Calculated properties

Compound; Symmetry; Case; Functional; Volume [Å³ per atom]; experiment
Ca2Pd3Cu; R-3m; -; DFT-PBEsol; 17.8; -
Hg₂Zn₃STe₄; R3m, rhombohedral; -; DFT (LDA); 28.1; -
CuAlBr4; I-4; -; r2SCAN+D4; 28.3; CuAlBr4 (P-42c): volume = 29.04 Å³/atom (293 K, diffraction)
Al₃B₂P₃As₂; R3m, rhombohedral; +1.5% (0001) biaxial strain; DFT (LDA); 17.8; -
CaCo₂SiPb; I4mm, tetragonal; -; HISS; 17.6; -
AlB₃P₄; Cm, monoclinic; +0.8% (010) biaxial strain; AM05; 13.9; -
PdCuIn₂; P3̄m1, trigonal; -; DFT-PBEsol; 19.1; -
La₂Ag₃AuSi₄; C222, orthorhombic; external pressure of 3 GPa; PET-MAD-S 1.6 (machine-learned potential); 18.9; -
InGa₃PSb₃; Pmm2, orthorhombic; -; vdW-DF3-opt1; 27.8; -
ScTiNi₄Al₂; P4/mmm, tetragonal; -; DFT-HSE06; 13.0; -
LiAuH₂; R3̄m, rhombohedral; uniaxial strain ∥ [112̄0]: -1%; DFT-HSE06; 10.8; -
AlTe; R3m; at 4 GPa; r2SCAN+rVV10; 28.1; -
In₅Ge; P2/m, monoclinic; -; r2SCAN+D3(BJ); 24.6; -
Ti3Ir2NiZnAl2; Amm2; -; DFT-PBEsol; 14.4; -
hexagonal H₄NF; -; -; MS1; 10.2; volume = 10.17 Å³/atom (diffraction)
Sn₃SeS₅; R3, rhombohedral; uniaxial strain ∥ [112̄0]: -0.75%; rVV10; 24.1; -